Simulation summary

- Ba<sub>2</sub>O<sub>6</sub>PaY in No. 225: DFT-PBEsol volume per atom 16.7 Å^3/atom
- GeSn<sub>7</sub> in No. 215: DFT-r2SCAN incompressibility 46 GPa
- HgY in No. 221: optB88-vdW (remark: doubtful: the average over energy may be far from the value at the Fermi level itself, and can even change the other way) DOS near E<sub>F</sub> (about ±0.2 eV) 1.196 states/eV per atom
- TlSrLaWO6 in F-43m: PET-OMat-S (machine-learned potential) volume per atom 16.2 Å^3/atom
- niobium disulfide (NbS<sub>2</sub>), atomically thin sheet: DFT-PBEsol (remark: without LO-TO splitting) highest optical phonon frequency at Γ 388 cm-1
- Au<sub>5</sub>HI<sub>4</sub> in No. 139: DFT (LDA) lowest optical-branch frequency at the BZ center (negative for an imaginary mode) -597.6 cm-1
- HfNCl in R-3m, +2.4% biaxial strain in the (0001) plane: DFT-PBE theoretical minimum vertical band gap 2.447 eV [experiment: unstrained HfNCl (R-3m): smallest direct gap 4.0 eV (powder, optical spectroscopy)]
- half-Heusler GePtTi in No. 216: PET-OMat-S (machine-learned potential) heat of formation -0.87 eV atom⁻¹
- GeBiSbS4 in R3m: DFT (LDA) reciprocal of the direction-averaged inverse hole effective mass 0.247 m_0
- cubic CoO<sub>6</sub>Pb<sub>2</sub>Te: DFT-PBE (remark: not the ground state) unit-cell parameter a 8.064 angstrom, D<sub>calc</sub> 8.826 g cm⁻³, mean NN distance 2.141 angstrom [experiment: a = 8.005 Å (diffraction), density 8.994 g/cm³ (cubic, single crystal, X-ray density from cell)]
- HfNi<sub>2</sub>Si<sub>4</sub>Ti in No. 6, ε = +2% along [100], all other strain components zero: DFT-PBEsol DOS near E<sub>F</sub> (about ±0.2 eV) 0.570 states/eV per atom
- Hf<sub>3</sub>O<sub>8</sub>Zr in No. 115, -2.4% (001) biaxial strain: DFT-PBE total energy per atom referenced to zero strain 24.19 meV per atom, mean in-plane stress σ<sub>∥</sub> (positive = tensile) -14.41 GPa
- Co<sub>2</sub>MnPd in No. 99: DFT-r2SCAN net magnetization 1.89 μ_B/atom
- GeSe<sub>6</sub>SiSn in No. 3: PBEsol+D3(BJ) (remark: doubtful: the gap is so narrow that the bands may be inverted) conduction-band effective mass 0.08 m_0
- BiCs<sub>2</sub>I<sub>6</sub>Na in No. 225: DFT-r2SCAN unit-cell parameter a 12.36 angstrom, D<sub>calc</sub> 4.430 g cm⁻³, mean NN distance 3.331 angstrom, shortest bond length from Bi to its first coordination sphere 3.064 angstrom, first-shell Bi bond distance (max.) 3.064 angstrom
- MnFePd3Ni3 in Pmm2: LAK theoretical band gap 0.00 eV